We ran r²SCAN+rVV10 on CuIrLa (Imma) and found that its mean atomic volume is 18.1 A^3/atom.
We ran LAK on TiMo (Cmmm) and found that its mean atomic volume is 16.6 A^3/atom.
We ran AM05 on CaOS3Sr3 (Amm2) and found that its mean atomic volume is 24.4 A^3/atom.
When α-titanium (+2% uniaxial deformation along [0001]) is calculated with MS-PBEl, the mean atomic volume is 17.6 A^3/atom. In the lab, unstrained Ti (P63/mmc) shows a volume of 17.64 Å³/atom (diffraction).
When molybdenum monoarsenide (P-6m2) is calculated with PBEsol, the mean atomic volume is 15.9 A^3/atom.
We ran PET-OMAD-S (machine-learned potential) on Sc2RuAl (Fm-3m) and found that its mean atomic volume is 17.2 A^3/atom.
We ran PET-OMAD-S (machine-learned potential) on ordered Sn0.625Si0.375 (Amm2) and found that its mean atomic volume is 28.6 A^3/atom.
We ran r2SCAN on Ca3GaO (Pm-3m) (-1.6% equibiaxial strain in (001)) (remark: doubtful: the k-mesh, or the interpolation on it, may be too coarse) and found that its mean atomic volume is 21.4 A^3/atom.
We ran PBEsol on ordered In0.5Al0.5P (P-4m2) and found that its mean atomic volume is 22.8 A^3/atom.
We ran PBEsol on LaS4Tl2Y (P2/m) and found that its mean atomic volume is 26.6 A^3/atom.
We ran rigid-ion Morse (force field) on ordered Ba0.75Sr0.25O (Cmmm) and found that its mean atomic volume is 19.8 A^3/atom.
We ran r2SCAN on N3TiW2 (Cm) and found that its mean atomic volume is 9.9 A^3/atom.
We ran rev-vdW-DF2 on HSeTl (I4mm) and found that its mean atomic volume is 26.4 A^3/atom.
When CsPbBr3 (R-3c) (+3% biaxial strain in the (0001) plane) is calculated with HSE06, the mean atomic volume is 42.4 A^3/atom. When unstrained CsPbBr3 (Pnma) is measured, the volume is 39.83 Å³/atom (diffraction).
When AlCu (Pmmn) is calculated with LDA, the mean atomic volume is 12.8 A^3/atom. In the lab, AlCu (C2/m) shows a volume of 14.03 Å³/atom (diffraction).
We ran PBEsol on CrNi4 (I4/m) and found that its mean atomic volume is 10.4 A^3/atom.
When double perovskite Ba2NbO6Sc is calculated with LDA, the mean atomic volume is 13.6 A^3/atom.
We ran LDA on CaCd3 (Pm-3m) and found that its mean atomic volume is 21.8 A^3/atom.
We ran r2SCAN on TiAgF6 (P-1) and found that its mean atomic volume is 13.8 A^3/atom. In experiments on it, the volume is 14.10 Å³/atom (diffraction).
When BGaTi (P-6m2) (-0.5% equibiaxial strain in (0001)) is calculated with OFR2, the mean atomic volume is 12.0 A^3/atom.
When BaBrClH (Pm) (+0.5% equibiaxial strain in (001)) is calculated with r2SCAN, the mean atomic volume is 27.3 A^3/atom.
When SnC (P42/mnm) (-0.5% uniaxial strain along [001]) is calculated with MACE-MPA-0 (machine-learned potential), the mean atomic volume is 17.1 A^3/atom.
When As2CuO2Y2Zn (P-4m2) is calculated with MACE-MPA-0 (machine-learned potential), the mean atomic volume is 16.7 A^3/atom.
We ran PET-OMat-S (machine-learned potential) on ordered TiPtSn0.5Si0.5 (R3m) and found that its mean atomic volume is 18.6 A^3/atom.
When CaO2SSi (P4mm) is calculated with PBEsol, the mean atomic volume is 13.2 A^3/atom.
We ran BEEF-vdW on CGeSi2 (Pmn21) (+1.2% uniaxial deformation along [010]) and found that its mean atomic volume is 15.1 A^3/atom.
We ran r2SCAN on Hf2CrN (Immm) (remark: doubtful: the run may have ended in a false, metastable or unconverged electronic or spin state) and found that its mean atomic volume is 15.2 A^3/atom.
We ran MACE-MPA-0 (machine-learned potential) on LuN2O4Ti2Y (C2) and found that its mean atomic volume is 11.7 A^3/atom.
When NaSr2LiCl6 (R3) is calculated with PBEsol, the mean atomic volume is 26.1 A^3/atom.
We ran PET-OMAD-S (machine-learned potential) on I6In2KY (R3) and found that its mean atomic volume is 44.2 A^3/atom.
When Al4CdSSb4 (R3m) is calculated with WC, the mean atomic volume is 28.5 A^3/atom.
When Ba2SiS4 (P21/m) is calculated with r2SCAN, the mean atomic volume is 27.3 A^3/atom.